Computed values

Crystal  Space group  Theory  Result  experiment
PdRhTe2Br2  C2/m, no. 12  r2SCAN+rVV10  density 6.87 g/cm³; cohesive energy 3.51 eV/atom; states at Fermi level 0.068 per eV per atom  -
MnFeS2  P-42c, no. 112  DFT (r2SCAN)  net magnetic moment 0.25 μB/atom  -
Fe2IrP  I-4, no. 82  DFT (r2SCAN)  volume 12.6 Å³/atom  -
Cr2MoO6  P42/mnm  r2SCAN+rVV10  largest atomic moment 2.29 μB; magnetisation 0.00 T; lead of parallel spins over the best other order -32 meV per magnetic atom  -
FeNbI6  C2, no. 5  r2SCAN+U+rVV10  volume 36.5 Å³/atom  -
LiFeO2  I-42d, no. 122  DFT (r2SCAN)  formation energy -1.93 eV/atom  LiFeO2 (alloy, Fm-3m): formation enthalpy = -750.7 kJ/mol (solution calorimetry)
CsTlCl3  P21/c  r2SCAN+rVV10  formation energy -1.62 eV/atom  -
SrGeN2  R-3m, no. 166  a learned potential, on a structure that the potential relaxed and DFT didn't  volume by a learned potential, on a structure that it relaxed and DFT didn't 12.38 Å³ per atom; formation energy by a learned potential, on a structure that it relaxed and DFT didn't -0.209 eV per atom; energy above rivals by a learned potential, on a structure that it relaxed and DFT didn't 510 meV per atom  -